Computed values

DFT (PBE) predicts that Pb2HfTiO6 (P4/mmm) has an E_form of -2.36 eV/atom. DFT (PBEsol) predicts that Ti2GaAl (Pmmm) (+2% biaxial strain in the (001) plane) has a volume of 15.8 Å3/atom. DFT (PBEsol) gives Cu2InGaS4 (I-4) an E_form of -0.57 eV/atom. SCAN predicts that K2Be2AsSb (P-6m2) has a volume of 25.1 Å3/atom. DFT (PBEsol) gives YGa3Al4N8 (Pm) an average electron effective mass of 0.25 mₑ. optB88-vdW gives Sr2RuNbO6 (I4/m) (-4.5% biaxial strain in the (001) plane, other dimensions held) a net magnetic moment μ of 0.09 μ_B/atom. DFT (PBE) predicts that MgZnF4 (P-42_1m) (+1% biaxial strain in the (001) plane) has a volume of 11.9 Å3/atom. r²SCAN+rVV10 gives Cu3Al3N2F6 (P-4m2) (at 8 GPa) a calculated band-gap energy of 0.34 eV. PBE+D3(BJ) predicts that Al4Te2SeS (P3m1) (at 8 GPa) has a calculated minimum direct band gap of 1.368 eV. r2SCAN meta-GGA predicts that SiGe (P-6m2) has a θ_D from elastic constants of 465.6 K. PET-OMat-S (machine-learned potential) predicts that InAl2N2As (P3m1) has an elastic constant C44 of 1.50 GPa. DFT (PBE) gives NaAuTe (P63/mmc) (-1% uniaxial strain along [0001]) (remark: without LO-TO splitting) a highest phonon wavenumber at q = 0 (without LO–TO splitting) of 133 cm^-1. PBE+D3(BJ) predicts that gray selenium (Se) (+2.4% biaxial strain in the (0001) plane, other dimensions held) has a lowest optical-branch frequency at the BZ center (negative for an imaginary mode) of 115.9 cm^-1. DFT (PBEsol) predicts that YSc2GaN4 (R3m) has an average electron effective mass of 0.32 mₑ. DFT (PBE) predicts that ZrTiSi2 (P-6m2) has a volume of 18.0 Å3/atom. DFT (PBEsol) predicts that InAl2P2As (Imm2) has an average electron effective mass of 0.33 mₑ. DFT-LDA gives NiO (R-3m) a B_0 of 253 GPa. As measured, it has a bulk modulus of 173.7 GPa (298 K, Voigt-Reuss-Hill average of measured pseudocubic elastic constants). DFT (PBE) gives Ta3Co8Al (C2/m) (at 1.5 GPa) an electronic density of states near the Fermi level (within about 0.4 eV) of 0.690 states/eV per atom. DFT (PBEsol) predicts that Tl2TiF6 (P-3m1) has a volume of 15.9 Å3/atom. Vashishta (force field) gives InP (-1.2% biaxial strain in the (001) plane) a strain energy E_s of 2.211 meV per atom and an average in-plane stress (tensile positive) of -1.179 GPa. DFT (PBEsol) gives RuMo2Al (Fm-3m) (remark: doubtful: the cell is unstable against strain in DFT) an elastic constant C11 of 202.2 GPa, an elastic constant C12 of 256.4 GPa and an elastic constant C44 of 84.15 GPa. PBE+U gives CsMnInF6 (Imma) a volume of 19.2 Å3/atom. MACE-MPA-0 (machine-learned potential) predicts that In4NPAs2 (R3m) (-1.5% uniaxial strain along [0001]) has a volume of 25.0 Å3/atom. PBE0@PBE gives SnGeO4 (Cmmm) (-2% biaxial strain in the (001) plane) a calculated band-gap energy of 3.74 eV. vdW-DF-cx predicts that CuBiSe2 (Pmmn) (+2.4% biaxial strain in the (010) plane) has an electronic density of states near the Fermi level (within about 0.2 eV) of 0.270 states/eV per atom. DFT (PBEsol) predicts that CdSnO3 (C2/m) has a volume of 13.8 Å3/atom. HSE06@PBE gives AlInGa2O6 (P-3m1) (+1.5% biaxial strain in the (10-10) plane, other dimensions held) a calculated minimum direct band gap of 3.310 eV. MACE-MPA-0 (machine-learned potential) gives Ga4AlN5 (I-4) a volume of 11.5 Å3/atom. r2SCAN meta-GGA gives full-Heusler NbFe2Al (Fm-3m) a G_H of 144.1 GPa, a polycrystalline Young's modulus (Hill) of 357.4 GPa, an elastic constant C11 of 425.2 GPa, an elastic constant C12 of 131.4 GPa and an elastic constant C44 of 142.2 GPa. r2SCAN meta-GGA predicts that PbSrFeBiO6 (F-43m) (at 4 GPa) has a net magnetic moment μ of 0.31 μ_B/atom. DFT (PBE) predicts that NbW (Cmmm) has an a-axis length of 3.239 Å, a lattice constant b of 4.562 Å, a cell length c of 4.588 Å, a ρ_calc of 13.56 g/cm^3, an average nearest-neighbour interatomic distance of 2.797 Å and a minimum W–neighbor distance d_min of 2.797 Å. PBE+D3(BJ) gives PtTe2 (P-3m1) an elastic constant C33 of 77.87 GPa and an elastic constant C44 of 47.37 GPa.